Simulation summary

With r2SCAN, we obtain for ordered In<sub>0.4</sub>Al<sub>0.6</sub>N [#12] (+1% biaxial strain in the (001) plane) a direction-averaged hole mass m<sub>h</sub> (harmonic mean) of 0.600 m_e, an energy difference ΔE with respect to the unstrained lattice of 2.407 meV/atom and an average of the two in-plane principal stresses (tension taken as positive) of 3.952 GPa.
Calculations on Co4ZnGa3 [P4/mmm] with BEEF-vdW yield a formation energy of -0.21 eV per atom.
With PBEsol, we obtain for LuLaO<sub>3</sub> [#62] (-3.6% biaxial strain in the (100) plane, other dimensions held) an electron effective mass of 1.60 m_e.
Calculations on PbGa<sub>2</sub>Y<sub>3</sub>Ge [#8] with LDA yield a cell volume per atom of 22.5 A^3/atom.
Calculations on NbPt [R-3m] with rSCAN (remark: doubtful: it includes the strain energy of another functional's geometry) yield a formation energy of -0.36 eV per atom.
With SCAN+rVV10, we obtain for Cs2NaRuC6N6 [Fm-3m] an average DOS within approximately ±0.4 eV of the Fermi level of 0.270 states/eV per atom, a spin polarization P close to the Fermi level of -87.61 % and a maximum site-projected spin moment of 0.695 Bohr magnetons.
Calculations on Ca<sub>6</sub>SO<sub>2</sub>F<sub>6</sub> [#162] with SevenNet-l3i5+D3(BJ) (machine-learned potential) yield a modulus of rigidity (Hill average) of 41.60 GPa, a VRH Young's modulus of 105.1 GPa, a C<sub>11</sub> of 129.4 GPa, a C<sub>12</sub> of 54.81 GPa, a C<sub>13</sub> of 47.01 GPa and a C<sub>33</sub> of 113.2 GPa.
With HSEsol, we obtain for NbS [#187] (-1% biaxial strain in the (10-10) plane) a cell volume per atom of 14.8 A^3/atom. When unstrained NbS (P-6m2) is measured, the volume is 15.55 Å³/atom (diffraction).